1. ZrReS2Te2 (P-6m2): optB88-vdW volume 24 Å³/atom
2. WMoO6 (P4/mmm), at 5 GPa: GGA-PBEsol change in volume -2.012 %
3. Cs2Au2Br5I (Fmm2): GGA-PBE calculated band gap 0.7 eV
4. TaV4CN4 (P3m1): GGA-PBE volume 9 Å³/atom
5. scheelite-type HfGeO4, uniaxially strained by +2.25% along [110], zero transverse strain: GGA-PBE energy relative to the unstrained cell 6.141 meV/atom, uniaxial stress, positive in tension 8.066 GPa
6. rutile-type IrO2: rSCAN (remark: doubtful: it includes the strain energy of another functional's geometry) energy of formation -1.0 eV/atom; vs experiment: formation enthalpy = -242.7 kJ/mol (298.15 K)
7. orthorhombic MgGeN2: PBEsol+D3 volume 12 Å³/atom
8. Bi2Sb2S3Te3 (Cm), -0.75% uniaxial strain along [010]: PBE+D3(BJ) longest distance from Bi to its first shell of neighbours 3.207 Å, mean transverse strain 0.247 %
9. Mg2CdZn2O5 (R3m), +2.25% biaxial strain in the (10-10) plane, other dimensions held: GGA-PBE hole mass (harmonic mean over directions) 0.583 m_e, energy relative to the unstrained cell 10.08 meV/atom, mean in-plane stress, positive in tension 5.480 GPa
10. In7AlN6Sb2 (Pm): PET-OMat-S (machine-learned potential) (remark: without LO-TO splitting) top optical phonon 660 cm-1
11. FeCoB2 (Pmn2_1): LDA (remark: doubtful: it includes the strain energy of another functional's geometry) energy of formation -0.5 eV/atom
12. Sc4S3Se3, isolated sheet: GGA-PBE electron affinity 5.0 eV
13. Sr3ZrTiRuO9 (P3m1): HSE06 net moment 0.1 μB/atom
14. HfMo2TiO8 (P2/m): r²SCAN density of states within about 0.4 eV of the Fermi level 0.300 states/eV per atom, spin polarisation near the Fermi level 99.37 %, largest spin moment on one atom 1.048 μB
15. TaP (P-6m2): BLYP calculated band gap 0.0 eV; vs experiment: TaP (I41md): band gap = 0 eV (metallic, no gap)
16. Cu2CdSnO4 (P4mm): optB88-vdW (remark: doubtful: it includes the strain energy of another functional's geometry) energy of formation -0.8 eV/atom
17. beta-Co: GGA-PBEsol (remark: doubtful) density 9.440 g/cm³; vs experiment: density = 8.8 g/cm³ (fcc, 298 K)
18. Ni3Cu3Sn2 (R3m): GGA-PBEsol density of states within about 0.2 eV of the Fermi level 0.452 states/eV per atom
19. Sr3Ru2O5Br2 (I4/mmm): r²SCAN calculated band gap 0.0 eV
20. TlAlH4 (C2/c): SevenNet-l3i5 (machine-learned potential) shear modulus (Hill average) 15.99 GPa, Young's modulus (Hill average) 40.02 GPa, energy relative to the I4/mcm structure -6.31 meV/atom, Poisson's ratio (Hill average) 0.252, longitudinal speed of sound in a polycrystal 3.077 km/s, transverse speed of sound in a polycrystal 1.773 km/s
21. TiPt2NiSi4 (Pm), (010) in-plane biaxial strain of -1%: GGA-PBE volume 15 Å³/atom
22. SnSi7 (P-43m), at the lattice parameters of Si7Ge: r²SCAN calculated band gap 0.3 eV
23. Sn3Si5 (Pm), on the lattice of Ge3Si5: LAK calculated smallest direct gap 0.421 eV
24. Ba2HfO4 (I4/mmm): GGA-PBE (remark: without LO-TO splitting) top optical phonon 523 cm-1
25. VTiSi2 (Cmmm), +3% [001] uniaxial strain: r²SCAN density of states within about 0.2 eV of the Fermi level 0.613 states/eV per atom, mean Fermi velocity 3.474 10⁵ m/s, uniaxial stress, positive in tension 4.874 GPa
26. SnMoS2Se2 (P-6m2): rev-vdW-DF2 lattice constant a 3.460 Å, lattice constant c 12.35 Å, density 5.661 g/cm³, mean distance to the nearest neighbour 2.580 Å, shortest distance from Sn to its first shell of neighbours 2.585 Å, longest distance from Sn to its first shell of neighbours 2.585 Å
27. Ti2S3Se, isolated sheet: HSE06 calculated band gap 0.5 eV
28. LiZn3SbO6 (R-3c): GGA-PBEsol (remark: doubtful) hole mass (harmonic mean over directions) 1.753 m_e
29. ScBi2FeO6 (R3), [11-20]–[0001] shear strain: +6.75%: GGA-PBEsol (remark: not the ground state) largest spin moment on one atom 3.664 μB, energy relative to the unstrained cell 7.260 meV/atom, shear stress 2.639 GPa
30. SrCd4S5 (R-3m): GGA-PBEsol volume 21 Å³/atom
31. MnCoNi6 (P4/mmm), -1% [001] uniaxial strain: GGA-PBEsol net moment 1.1 μB/atom
32. GeSi3O8 (C2/m), (100) in-plane biaxial strain of +3%: PBE+D3(BJ) hole mass (harmonic mean over directions) 1.392 m_e